Compound & Symmetry & System & Method & Remark & Result & lab value \\
\hline
(110)-oriented ordered CdSe$_{0.5}$Te$_{0.5}$ surface & I-42d & d$_{slab}$ = 4.4 Å & r2SCAN meta-GGA & - & ionisation energy 5.80 eV & - \\
Tl$_3$Au$_3$Ba & Pmmn & - & SevenNet-l3i5 (machine-learned potential) & - & bulk modulus B$_0$ 33 GPa & - \\
(110)-oriented Zn$_2$IrTi surface & F-43m & d$_{slab}$ = 8.6 Å & HISS+SOC & doubtful: the cells may differ in a second way, such as a distortion that only some of them made, so their differences needn't come from the stated change & workfunction 4.43 eV & - \\
(100)-oriented Bi$_3$La surface & I4/mmm & d$_{slab}$ = 11.8 Å & r²SCAN+SOC & - & calculated electronic band gap 0.00 eV & - \\
Ta8SbS15 & P3m1 & - & rVV10 & - & cell length a 6.723 Å; cell length c 12.34 Å & - \\
ZnCd$_2$SSe$_2$ & Pm & neutral Cd-site vacancy (site 1 of 4), simulation box of 48 atoms & MS0 & doubtful: the moment doesn't fit the electron count, so bands are partly filled on this k-mesh & net magnetic moment of the simulation cell (spin only) 1.398 μ_B; largest atomic spin magnetic moment 0.227 μ_B & - \\
(100)-oriented In$_2$PdIrBa surface & P4/nmm & d$_{slab}$ = 9.3 Å & HSEsol+SOC & - & workfunction 3.61 eV & - \\
Ga$_3$Co$_2$ & P-3m1 & neutral native Co interstitial, supercell size: 30 atoms, chemical potential limit: Ga-rich & DFT (PBEsol) & - & defect formation energy 0.04 eV & - \\
Cd$_4$BeTe$_5$ & Cm & - & HSE06 hybrid DFT & - & calculated maximum bandgap in the neighbourhood of the Fermi energy 1.789 eV; calculated gap between the highest occupied and lowest unoccupied levels 1.789 eV & - \\
PbCdSeTe & P1 & Al substituting for Pb (next to 3 Se), 1 in 9 & rVV10 & doubtful & ΔE$_{sub}$ 0.02 eV & - \\
α-GeSe & Pnma & Te substituting for Ge, 1 in 16 & r2SCAN meta-GGA & - & calculated maximum bandgap in the neighbourhood of the Fermi energy 0.649 eV; calculated gap between the highest occupied and lowest unoccupied levels 0.649 eV & undoped GeSe (Pnma): band gap = 1.08 eV (powder, optical reflectance) \\
Zn$_9$Mg$_2$Ca & C2/m & - & optB88-vdW & - & DOS within ~0.4 eV of E$_F$ 0.286 states/eV per atom & - \\
Bi$_2$Ga$_2$Pt$_4$ZrHf$_3$ & C2 & - & HSE06 hybrid DFT & - & average volume per atom 21.0 Å³/atom & - \\
(10-10)-oriented InFe$_3$ surface & P6$_3$/mmc & d$_{slab}$ = 9.3 Å & r2SCAN meta-GGA & - & DOS within ~0.2 eV of E$_F$ 0.517 states/eV per atom; spin polarisation near the Fermi level -39.48 %; largest atomic spin magnetic moment 2.835 μ_B & - \\
ZrLaN$_2$ & R-3m & Pb-on-Zr substitution, 1 in every 7 substituted & r²SCAN+SOC & - & DOS within ~0.4 eV of E$_F$ 0.261 states/eV per atom & - \\
MnRhSe$_4$ & P2/m & two-dimensional structure, thickness of 2 layers & MS0 & - & magnetization M 0.46 μB per atom & - \\